Ag4Bi2O5 (Pnna): calculated and measured properties

Volume: calculated: HSE 17.48 Å³/atom; r²SCAN+rVV10 15.96 Å³/atom; r²SCANh 16.58 Å³/atom; r²SCAN 16.54 Å³/atom | experiment: 16.22 Å³/atom (diffraction)